Simulation summary

Formula	Space group	System	measured	Functional	Remark	Result
tetragonal rutile SnO2	-	+1.5% [001] uniaxial strain	unstrained SnO2 (P42/mnm): highest zone-centre phonon 781 cm⁻¹ (Raman)	rigid-ion Morse (force field)	without LO-TO splitting	highest-frequency Γ mode without LO–TO splitting 855 cm-1
HfSiGe2O8	P-1, No. 2	-	-	r2SCAN	-	calculated lowest direct bandgap 2.754 eV
CaMgS2	Imma	-	-	PET-MAD-S 1.6 (machine-learned potential)	-	Hill shear modulus 45.09 GPa; isotropic Young's modulus in the Voigt–Reuss–Hill (VRH) scheme 111.0 GPa; maximum zone-centre vibrational frequency of the computational cell 322.9 cm-1; energy relative to the R-3m ordering 26.91 meV/atom; Poisson's ratio (Voigt–Reuss–Hill average) 0.231; longitudinal wave speed cL in a polycrystal 7.026 km s⁻¹
Hg4CdS5	I-4m2, No. 119	-	-	PBEsol	-	C44 24.52 GPa; Poisson's ratio (Voigt–Reuss–Hill average) 0.378; longitudinal wave speed cL in a polycrystal 3.402 km s⁻¹; polycrystalline transverse sound velocity 1.506 km s⁻¹; Debye temperature ΘD from the average sound velocity 172.5 K